DFT results

ordered GeSe1.5S0.5 in Cm, #8 by r2SCAN+rVV10 → gap slope with pressure -230 meV/GPa, calculated gap slope with log volume 2.72 eV, calculated least direct gap slope with log volume 1.58 eV, hydrostatic bulk modulus 11.8 GPa
HfP2S7 in Fddd by r2SCAN+rVV10 → gap slope with pressure -58.4 meV/GPa, calculated gap slope with log volume 1.06 eV, calculated least direct gap slope with log volume 3.06 eV, hydrostatic bulk modulus 18.1 GPa
beta-N4Si3 in P6_3/m, #176 by DFT (r2SCAN) → gap slope with pressure 14.8 meV/GPa, calculated gap slope with log volume -3.78 eV, calculated least direct gap slope with log volume -3.99 eV, hydrostatic bulk modulus 255 GPa [experimental value: bulk modulus 259 GPa (single crystal, from elastic constants measured by Brillouin scattering)]
CuF6Zn2 in P2_1/c, #14 by DFT (r2SCAN) → gap slope with pressure -50.9 meV/GPa, calculated gap slope with log volume 2.90 eV, calculated least direct gap slope with log volume 2.77 eV, log moment slope with log volume 0.13, hydrostatic bulk modulus 57.1 GPa
F3Mg3N in Pm-3m, #221 by DFT (r2SCAN) → gap slope with pressure 55.0 meV/GPa, calculated gap slope with log volume -6.57 eV, calculated least direct gap slope with log volume -6.57 eV, hydrostatic bulk modulus 120 GPa
Ag2GeMgO4 in I-4, #82 by DFT (r2SCAN) → gap slope with pressure -1.0 meV/GPa, calculated gap slope with log volume 0.11 eV, calculated least direct gap slope with log volume 0.24 eV, hydrostatic bulk modulus 103 GPa
O11Si4V2 in P-1, #2 by r2SCAN+U → gap slope with pressure 5.5 meV/GPa, calculated gap slope with log volume -0.48 eV, calculated least direct gap slope with log volume -0.53 eV, log moment slope with log volume 0.12, hydrostatic bulk modulus 86.9 GPa
Pt2RbSe3 in R-3m, #166 by r2SCAN+rVV10 → gap slope with pressure -59.5 meV/GPa, calculated gap slope with log volume 1.75 eV, calculated least direct gap slope with log volume 1.75 eV, hydrostatic bulk modulus 29.4 GPa
LaGeBO5 in P31 by DFT (r2SCAN) → gap slope with pressure 26.3 meV/GPa, calculated gap slope with log volume -3.73 eV, calculated least direct gap slope with log volume -3.41 eV, hydrostatic bulk modulus 142 GPa
AgAlO2 in P6_3/mmc, #194 by DFT (r2SCAN) → gap slope with pressure 16.6 meV/GPa, calculated gap slope with log volume -2.86 eV, calculated least direct gap slope with log volume -4.63 eV, hydrostatic bulk modulus 172 GPa
Cr2MnO8Sr in P-3m1, #164 by r2SCAN+U → gap slope with pressure -63.1 meV/GPa, calculated gap slope with log volume 4.14 eV, calculated least direct gap slope with log volume 4.14 eV, log moment slope with log volume -0.10, hydrostatic bulk modulus 65.6 GPa
AgBi2Cl8 in P-1, #2 by r2SCAN+rVV10 → gap slope with pressure -62.1 meV/GPa, calculated gap slope with log volume 0.60 eV, calculated least direct gap slope with log volume 0.54 eV, log moment slope with log volume 0.77, hydrostatic bulk modulus 9.6 GPa
AgK2PS4 in P-1, #2 by r2SCAN+rVV10 → gap slope with pressure -63.4 meV/GPa, calculated gap slope with log volume 1.45 eV, hydrostatic bulk modulus 22.9 GPa
alpha-B by DFT (r2SCAN) → gap slope with pressure -13.6 meV/GPa, calculated gap slope with log volume 2.92 eV, calculated least direct gap slope with log volume 5.81 eV, hydrostatic bulk modulus 214 GPa [experimental value: B (phase not stated): bulk modulus 178 GPa (isothermal)]
O8Ti5 in P1, #1 by r2SCAN+U → gap slope with pressure -13.8 meV/GPa, calculated gap slope with log volume 2.51 eV, log moment slope with log volume 0.34, hydrostatic bulk modulus 182 GPa
Ni6OF11 in P1 by r2SCAN+U → gap slope with pressure -34.1 meV/GPa, calculated gap slope with log volume 4.19 eV, log moment slope with log volume 0.05, hydrostatic bulk modulus 123 GPa